Simulation summary

Sm3Sc3Pd2Pt [P-62m]
functional: BEEF-vdW
remark: 4f moments left out
net magnetization: 0.00 μB/atom

GaAs-based alloy (AlAs fraction: 6%, dopant: Zn, doping level: 10^19/cm³, growth temp.: 900 °C, anion share: 0.66)
functional: HSE (33% exact exchange) defect energies in mass action
log10 of the p-type carrier density in 1/cm³: 19.00
supersaturation Δμ: -0.564 eV

Ba2InN [Cmcm], (130) face
functional: r2SCAN+rVV10
surface formation energy: 0.47 J m-2

Cu4NaSb2 [R-3m]
functional: r²SCAN
formation enthalpy: -0.12 eV per atom

HfMo2 [Fd-3m], (100) surface
functional: GGA-PBE
surface formation energy: 2.84 J m-2

NbPd8Ti [Amm2]
functional: r²SCAN
volume per atom: 15.1 Å³/atom

BaIrOsPa [Pmmn]
functional: r²SCAN
density: 11.99 g/cm^3
E_coh per atom: 6.23 eV per atom
D(E_F): 0.597 per eV per atom

sodium yttrium oxide [R-3m]
functional: DD-r2SCANH with spin-orbit coupling
calculated electronic band gap: 7.60 eV

AlInMgO4 [C2/m]
functional: r²SCAN
volume per atom: 11.1 Å³/atom

rocksalt silver(I) fluoride
functional: r²SCAN
density: 7.07 g/cm^3
formation energy with respect to competing phases: 9 meV per atom
E_coh per atom: 3.01 eV per atom
experiment: density = 7.076 g/cm³ (293 K), cohesive energy = 571 kJ/mol (heats of formation)

BN: monolayer hexagonal BN with 1 C, 1 N and 1 H added, structure c034db
functional: PBEsol
E − E_start: -0.90 eV

GdNi3 [R-3m]
functional: r²SCAN
maximum local magnetic moment: 7.14 μ_B
volume magnetization μ_0M: 1.34 T
abs(P(E_F)): 37 %
experiment: saturation moment per atom = 1.637 μB

rocksalt lutetium monosulfide
functional: r2SCAN+rVV10
net magnetization: 0.00 μB/atom

AlMoSi [P3212], hydrogen in an interstitial position
functional: r²SCAN
H binding energy (one added atom): -0.26 eV
volume occupied by a single inserted H atom: 2.5 Å^3
net cell magnetic moment change ΔM for one added H atom: 0.00 μ_B

InP:Mg (N_Mg = 10^16.3 cm⁻³, T_growth = 750 °C, anion share = 1)
functional: HSE (33% exact exchange) defect energies in mass action
remark: in holes, at the solubility limit
log10 of the maximum achievable doping in cm⁻³: 16.41

Si: silicon with 1 C and 2 In added, and 2 Si removed, structure 34afb0
functional: r²SCAN
E − E_start: -1.81 eV